{"formula": "hexagonal TaGeC₂", "sg": "P6₃mc, hexagonal", "xc": "PBE", "remark": "without LO-TO splitting", "highest-frequency Γ mode without LO–TO splitting [cm^-1]": 634}
{"formula": "tetragonal KLaNb₂O₆", "sg": "P4/mmm, tetragonal", "xc": "MACE-MPA-0 (machine-learned potential)", "remark": "without LO-TO splitting", "highest-frequency Γ mode without LO–TO splitting [cm^-1]": 559}
{"formula": "rhombohedral ordered In₀.₅Al₁.₅O₃", "sg": "R3, rhombohedral", "xc": "MACE-MPA-0+D3(BJ) (machine-learned potential)", "remark": "without LO-TO splitting", "highest-frequency Γ mode without LO–TO splitting [cm^-1]": 713}
{"formula": "2H-tungsten diselenide", "sg": "P6₃/mmc, hexagonal", "case": "+2.4% biaxial strain in the (0001) plane, other dimensions held", "xc": "PBE+D3(BJ)", "remark": "without LO-TO splitting", "highest-frequency Γ mode without LO–TO splitting [cm^-1]": 298, "experimental value": "unstrained WSe2 (P63/mmc): highest zone-centre phonon = 310 cm⁻¹ (resonant Raman scattering)"}